Simulation summary

formula  symmetry  system  functional  mean atomic volume [Å3/atom]  expt.
Sc5Fe4Cu  P4/mmm  -  DFT (PBEsol)  15.0  -
GeAsSe  Pnna  uniaxial strain ε = +1.5% along [100]  rev-vdW-DF2  26.0  unstrained GeAsSe (Pnna): volume = 24.94 Å³/atom (diffraction)
Li2MgNi3H9  P-3m1  (0001) in-plane biaxial strain of -3%  DFT (r2SCAN)  6.6  -
V5Ru3  P4/mmm  (001) in-plane biaxial strain of +0.75%  PET-OMat-S (machine-learned potential)  13.6  -
CrRh6Pt  P4/mmm  -  DFT (r2SCAN)  13.8  -
Sr2PtAl  R3m  -  mBEEF  34.0  -
Na2ZnBr4  Cmmm  (001) in-plane biaxial strain of +2%  hybrid DFT (HSE06)  29.5  unstrained Na2ZnBr4 (Pnma): volume = 29.81 Å³/atom (diffraction)
HfNiSi2  Pmn21  -  SevenNet-0 (machine-learned potential)  14.1  -
C6H16B2Cl4N2  P-1  -  PET-OMAD-S+D3(BJ) (machine-learned potential)  9.4  -
Mg2AsN3  Cmc2_1  -  PET-OMat-S (machine-learned potential)  12.4  -
GeAs4STe6  P-3m1  -  SCAN+rVV10  26.4  -
Hf3Si3N8  C2  (001) in-plane biaxial strain of +1%  DFT (r2SCAN)  11.7  -
C29H23OP  Cc  at 2 gigapascals  rVV10  9.0  C29H23OP (Cc) at ambient pressure: volume = 10.57 Å³/atom (273 K, diffraction)
K2TaI6  Fm-3m  -  DFT (r2SCAN)  41.3  -
Ca2Bi2O7  C2/m  -  DFT (r2SCAN)  17.6  -
S  Cmcm  -  PET-MAD-S 1.6+D3(BJ) (machine-learned potential)  24.0  S (Fddd): volume = 25.32 Å³/atom (diffraction)
Hf4AuCu2Ga  R-3m  -  hybrid DFT (HSE06)  18.0  -
Y4AsSb2Se  Cmmm  -  DFT (r2SCAN)  27.3  -
Rb3NbSe2Te2  Fmm2  -  hybrid DFT (HSE06)  41.2  -
Ni9InSn2  P4/mmm  -  PET-OMat-S (machine-learned potential)  12.9  -
LaAlSe3  R-3c  -  PBEsol+D3  23.4  -
WTiSi2  Pmn21  -  DFT-LDA  14.0  -
TiW  P4_2/mmc  -  DFT (r2SCAN)  16.1  -
Pb3Zn2S5  I4/mmm  -  r²SCAN+rVV10  22.8  -